Calculated properties

Formula; Symmetry; Case; Functional; Remark; Result
PdAu7; Fm-3m, cubic; -; r2SCAN; -; formation energy -0.05 eV per atom
Fe3Co4Al; P4/mmm, tetragonal; (112) surface; r2SCAN; -; surface energy 2.66 J/m²
AgZn3InS5; P1, triclinic; V_S[0], μ_S at the S-rich limit; r2SCAN; -; formation energy 2.50 eV
Mg8Sc15VO32; R-3m; -; PBE0; -; calculated band gap 3.96 eV
RbFe2P2; I4/mmm; -; revTPSS; -; calculated band gap 0.00 eV
V2Mn4Al3; P-3m1, trigonal; -; r2SCAN; -; formation energy -0.34 eV per atom
Sc2O2S; P63/mmc, hexagonal; -; the study of doping limits (r2SCAN, against HSE06's band edges); -; "n-type doping limit below the conduction-band bottom -0.51 eV; p-type doping limit above the valence-band top -0.02 eV"
monoclinic La2SiO5; -; -; an estimate of Ce³⁺'s light (PBEsol ΔSCF and a learned potential's force constants, scaled to measurement); -; estimated energy of Ce³⁺'s 5d-4f emission 3.42 eV
Pr17Dy6InO36; P1, triclinic; -; r2SCAN; -; volume 16.8 Å³ per atom
Pt13B2; P-1, triclinic; -; r2SCAN; -; "density 18.62 g/cm³; energy above competing phases 24 meV/atom; cohesive energy 5.85 eV/atom; states at Fermi level 0.57 per eV per atom"
Ti3Sn5S12; Pm, monoclinic; -; r2SCAN+rVV10; -; net magnetic moment 0.00 μB per atom
Pb2CdO2Br2; C2/m, monoclinic; (010) surface; r2SCAN; on (010), N next to Cd, H to O; "barrier to splitting adsorbed NH3 in r2SCAN 0.73 eV; transition-state energy for splitting NH3 in r2SCAN 0 eV; energy of NH3's fragments side by side in r2SCAN -0.04 eV"